{"compound": "CsKRbAu₃As₂", "space_group": "R3m", "system": "superlattice period 1 + 1", "method": "DFT-LDA", "calculated band gap [eV]": 1.20}
{"compound": "Pd2Al", "space_group": "I4/mcm", "method": "GGA-PBEsol", "calculated band gap [eV]": 0.00}
{"compound": "Ag", "space_group": "Im-3m", "method": "SG4", "calculated band gap [eV]": 0.00, "expt.": "Ag (Fm-3m): band gap = 0 eV (a metal, no gap)"}
{"compound": "HfLi₂AgAuHg", "space_group": "Pm", "system": "superlattice period 1 + 1", "method": "HISS", "calculated band gap [eV]": 0.00}
{"compound": "MnCoFe2", "space_group": "P4/mmm", "system": "1 + 1 superlattice", "method": "PBEsol+SOC", "calculated band gap [eV]": 0.00}
{"compound": "Hf₄GaSn", "space_group": "P4/mcc", "system": "superlattice period 1 + 1", "method": "MS-B86bl", "calculated band gap [eV]": 0.00}
{"compound": "PbSe2", "space_group": "I4/mcm", "method": "N12-SX", "calculated band gap [eV]": 0.28}
{"compound": "RuGe", "space_group": "Pm-3m", "method": "r2SCAN meta-GGA", "calculated band gap [eV]": 0.00, "expt.": "RuGe (B20 cubic, P213): band gap = 0.15 eV (ceramic, electrical resistivity)"}
{"compound": "LiLa₂AuO₂TeS", "space_group": "Pmm2", "system": "superlattice period 1 + 1", "method": "HSE06 hybrid DFT", "calculated band gap [eV]": 2.04}
{"compound": "Sn₂Bi₂Te₃Se₃", "space_group": "Pm", "system": "superlattice period 1 + 1", "method": "rev-vdW-DF2", "calculated band gap [eV]": 0.00}
{"compound": "SnS", "space_group": "P2₁/m", "method": "HSE06 hybrid DFT", "calculated band gap [eV]": 0.65, "expt.": "SnS (Pnma): band gap = 1.08 eV (300 K, optical absorption)"}
{"compound": "ZrCl₂Br₂", "space_group": "P2/c", "method": "GLLB-SC", "calculated band gap [eV]": 5.18}
{"compound": "Al2SbAs", "space_group": "P-3m1", "system": "2 + 2 superlattice", "method": "DFT-LDA", "calculated band gap [eV]": 0.00}
{"compound": "Ca₂ZnCdP₂", "space_group": "Cm", "system": "superlattice period 1 + 1", "method": "vdW-DF3-opt1", "calculated band gap [eV]": 0.87}
{"compound": "Sr2Ag2Bi2Se3S3", "space_group": "Pm", "system": "1 + 1 superlattice", "method": "PBEsol0", "calculated band gap [eV]": 2.29}
{"compound": "Ti₂Pd₂SiGe", "space_group": "P2₁/m", "system": "superlattice period 2 + 2", "method": "AM05", "calculated band gap [eV]": 0.00}
{"compound": "Ni2GaSnAl", "space_group": "P2/c", "system": "2 + 2 superlattice", "method": "HSE12s", "calculated band gap [eV]": 0.00}
{"compound": "Mg3ZnSeSTe2", "space_group": "Pmm2", "system": "1 + 1 superlattice", "method": "r2SCANh", "calculated band gap [eV]": 2.52}
{"compound": "Sb₂S₂Te", "system": "2D slab, 2L, parallel, top-layer S over bottom-layer Te", "method": "HSE12s", "calculated band gap [eV]": 1.37}
{"compound": "Ir₃Co", "space_group": "I4/mmm", "method": "PBEsol+DMFT", "calculated band gap [eV]": 0.00}
{"compound": "BaSr₃In₄As₂P₂", "space_group": "Cm", "system": "superlattice period 2 + 2", "method": "HSE06 hybrid DFT", "calculated band gap [eV]": 0.00}
{"compound": "IrSnPb", "space_group": "P4/mmm", "system": "superlattice period 2 + 2", "method": "rSCAN", "calculated band gap [eV]": 0.00}
{"compound": "Ta₂CSeTe", "system": "2D slab, 2L, parallel, top-layer Te over bottom-layer C", "method": "HSE06+D3(BJ)", "calculated band gap [eV]": 0.00}
{"compound": "Zn₂VSe₂S₂", "space_group": "P-4", "system": "superlattice period 2 + 2", "method": "optPBE-vdW", "calculated band gap [eV]": 0.00}
{"compound": "SrAuBi", "space_group": "P63mc", "method": "HSE06 hybrid DFT", "calculated band gap [eV]": 0.00}
{"compound": "CaMgPN3", "space_group": "Cm", "system": "2 + 2 superlattice", "method": "LMBJ", "calculated band gap [eV]": 4.34}
{"compound": "ScNiZn", "space_group": "Imma", "method": "PBEsol+DMFT", "calculated band gap [eV]": 0.00}
{"compound": "YBiO3", "space_group": "P3m1", "system": "1 + 1 superlattice", "method": "DD-r2SCANH", "calculated band gap [eV]": 4.18, "expt.": "YBiO3 (defective fluorite-type cubic, Fm-3m): smallest direct gap = 3.6 eV (film, spectroscopic ellipsometry and optical transmission)"}
{"compound": "HfZrTi2Te8", "space_group": "P2/m", "system": "2 + 2 superlattice", "method": "r2SCAN+D3(BJ)", "calculated band gap [eV]": 0.00}
{"compound": "Te2Se", "system": "sheet, two layers, parallel, Te over Se", "method": "HSE06+D3", "calculated band gap [eV]": 0.59}
{"compound": "Ba₃GeO", "space_group": "Pm-3m", "method": "LAK", "calculated band gap [eV]": 0.00, "expt.": "Ba3GeO (orthorhombic inverse perovskite, Pnma): band gap = 0.58 eV (ceramic, 300 K, diffuse reflectance)"}
{"compound": "PdAl₂", "space_group": "Fm-3m", "method": "HSE06 hybrid DFT", "calculated band gap [eV]": 0.00}